First-principles data

At the PBEsol level, ordered MgS0.4Se0.2Te0.4 (R3m) shows a computed direct gap Eg,dir of 1.450 eV.

According to PBEsol, TiCu2Al (P4mm) has a C13 of 133.0 GPa, a C33 of 145.2 GPa, a C44 of 104.1 GPa, a polarization-averaged intraband plasma energy of 4.507 eV, a basal-plane Drude plasma energy ħω_p of 4.378 eV and an intraband plasma frequency ωp (E ∥ c) of 4.753 eV.

According to PBEsol, B2 CoGa (Pm-3m) (+2% biaxial strain in the (111) plane) has a N(E) within ~0.2 eV of EF of 0.735 states/eV per atom, an average band velocity magnitude at EF of 2.590 10⁵ m/s, an E_strain of 11.34 meV/atom and an average of the two in-plane principal stresses (tension taken as positive) of 7.617 GPa.

According to optPBE-vdW, Nb6PtAl (Pm-3) has a mean atomic volume of 18 Å³ per atom.

At the r2SCAN+SOC level, V6AgNi (Pm-3) shows a N(E) within ~0.2 eV of EF of 1.499 states/eV per atom.

As measured, Ti3Cu (P4/mmm) has a volume of 15.53 Å³/atom (diffraction). At the r2SCAN+SOC level, Ti3Cu (Pm-3n) shows a mean atomic volume of 15 Å³ per atom.

At the TM level, Sc2MoO6 (I-42m) shows a ΔHf of -2.9 eV/atom.

At the PBEsol level, CdGdNiGe2 (F222) shows a N(E) within ~0.4 eV of EF of 0.602 states/eV per atom, a spin polarization near the Fermi level of -50.20 %, a maximum phonon frequency at Γ (simulation cell) of 276.6 1/cm and a maximum atom-resolved spin moment of 6.981 Bohr magnetons.